{"formula": "orthorhombic RuCu₂Al₆", "sg": "#63", "xc": "GGA-PBEsol", "ΔEf [eV atom⁻¹]": -0.2}
{"formula": "orthorhombic ordered Sn₀.₅Si₀.₅O₂", "sg": "#65", "xc": "r²SCAN", "ΔEf [eV atom⁻¹]": -2.2}
{"formula": "BaSn2PAs", "sg": "P4mm", "xc": "GGA-PBEsol", "ΔEf [eV atom⁻¹]": -0.3}
{"formula": "orthorhombic ordered W₀.₂₅Mo₀.₇₅S₂", "sg": "#25", "xc": "SCAN", "remark": "doubtful: it includes the strain energy of another functional's geometry", "ΔEf [eV atom⁻¹]": -0.9}
{"formula": "trigonal cadmium difluoride", "sg": "#164", "xc": "SevenNet-l3i5+D3(BJ) (machine-learned potential)", "ΔEf [eV atom⁻¹]": -2.2, "experiment": "CdF2 (Fm-3m): formation enthalpy -700 kJ/mol (298 K, thermochemical tables)"}
{"formula": "YLuSi2O7", "sg": "C2/c", "xc": "GGA-PBEsol", "ΔEf [eV atom⁻¹]": -3.3}
{"formula": "cubic HfFe₂", "sg": "#227", "xc": "GGA-PBEsol", "ΔEf [eV atom⁻¹]": -0.4}
{"formula": "Au2BiAsO8", "sg": "C2", "xc": "PBEsol+D3(BJ)", "remark": "doubtful: it includes the strain energy of another functional's geometry", "ΔEf [eV atom⁻¹]": -0.5}
{"formula": "orthorhombic ordered In₀.₅Al₀.₅P₀.₅Sb₀.₅", "sg": "#25", "xc": "GGA-PBE", "ΔEf [eV atom⁻¹]": -0.2}
{"formula": "hexagonal CdAs", "sg": "#194", "xc": "optB86b-vdW", "remark": "doubtful: it includes the strain energy of another functional's geometry", "ΔEf [eV atom⁻¹]": 0.2}
{"formula": "cubic zirconium monogermanide", "sg": "#225", "xc": "GGA-PBEsol", "ΔEf [eV atom⁻¹]": -0.8}
{"formula": "rhombohedral RuRh", "sg": "#166", "xc": "SevenNet-0 (machine-learned potential)", "ΔEf [eV atom⁻¹]": 0.0}
{"formula": "ScP2S4I", "sg": "P4/mmm", "xc": "r²SCAN", "ΔEf [eV atom⁻¹]": -0.5}
{"formula": "trigonal W₂PtSe₂Te₄", "sg": "#156", "xc": "GGA-PBEsol", "remark": "doubtful: it includes the strain energy of another functional's geometry", "ΔEf [eV atom⁻¹]": 0.0}
{"formula": "tetragonal HfZr₂NbO₈", "sg": "#82", "xc": "GGA-PBE", "remark": "doubtful: it includes the strain energy of another functional's geometry", "ΔEf [eV atom⁻¹]": -3.1}
{"formula": "triclinic PbHg₂ZnTe₄", "sg": "#1", "xc": "GGA-PBEsol", "ΔEf [eV atom⁻¹]": -0.2}